Simulation summary

orthorhombic AlO3Y [No. 74] ((001) biaxial strain, ε = +2%) was studied in GLLB-SC, where its m_e* equals 0.86 m0.
α-quartz SiO2 [P3221] (-1.2% uniaxial strain along [0001]) was studied in PBE (remark: without LO-TO splitting), where its highest phonon wavenumber at q = 0 (without LO–TO splitting) equals 1134 cm-1. In experiments on unstrained SiO2 (P3221), the highest zone-centre phonon is 1157 cm⁻¹ (1.5 K, infrared reflectivity fit).
Within LDA, tetragonal MgO4Pb3 [No. 99] is found to have a computed minimum direct band gap of 1.718 eV.
Within RPBE, tetragonal Fe2LaSi2 [No. 139] is found to have an average DOS within approximately ±0.2 eV of the Fermi level of 0.716 states/eV per atom.
Hf3GeO8 [Amm2] was studied in PBEsol, where its ρ equals 9.557 g/cc, its average nearest-neighbour interatomic distance equals 1.953 Å, its cell parameter a equals 3.537 Å, its length of lattice vector b equals 6.890 Å, its cell length c equals 10.49 Å and its average nearest-neighbor distance at the 4-coordinate Ge site equals 1.902 Å.
cubic O6SbSrTa [No. 216] was studied in LAK (remark: doubtful), where its harmonic average of the effective mass of holes over crystal directions equals 1.443 m0.
tetragonal BiNaO6Ti2 [No. 99] was studied in HSEsol, where its computed minimum direct band gap equals 3.986 eV. Experiment gives BiNaO6Ti2 (alloy, R3c) a band gap of 3.26 eV (diffuse reflectance).
Within PET-MAD-S 1.6 (machine-learned potential), orthorhombic Ga2InSb3 [No. 44] is found to have a V/N of 30.8 Å³/atom.
Within PBEsol, monoclinic Hf2O8TiV [No. 3] is found to have a ρ of 6.527 g/cc, an average nearest-neighbour interatomic distance of 1.933 Å, a cell parameter a of 5.446 Å, a length of lattice vector b of 5.463 Å, a cell length c of 5.675 Å and a conventional-cell β of 118.4 deg.
Within PBEsol, hexagonal BaCNa4S [No. 187] (lattice fixed to that of Na4SrCS) is found to have an average nearest-neighbour interatomic distance of 2.681 Å and an average nearest-neighbor distance at the 3-coordinate Ba site of 2.718 Å.
Within PBE, orthorhombic O13Pb4Sb2Ti2 [No. 44] ((100) biaxial strain, ε = +1.5%) (remark: doubtful) is found to have a harmonic average of the effective mass of holes over crystal directions of 0.921 m0.
A free-standing 2D crystal of S2Sn was studied in PW91, where its electron affinity equals 5.33 eV.
Within PBE, NTi (+2.25% (001) biaxial strain, out-of-plane dimension fixed) is found to have a lowest ω_opt(Γ) (< 0 if imaginary) of 437.5 cm-1.
trigonal S2Se2SnV [No. 156] ((0001) biaxial strain, ε = +2%) was studied in PBE+D3(BJ), where its V/N equals 21.8 Å³/atom.
hexagonal BiInS2 [No. 187] was studied in PBEsol, where its V/N equals 27.9 Å³/atom.
Within PBE, orthorhombic FeMnNiPt [No. 47] (remark: not the ground state) is found to have an average DOS within approximately ±0.2 eV of the Fermi level of 1.094 states/eV per atom, an average band velocity magnitude at E_F of 2.995 10⁵ m/s, a spin polarisation near the Fermi level of 28.28 % and a largest on-site spin moment of 2.654 Bohr magnetons.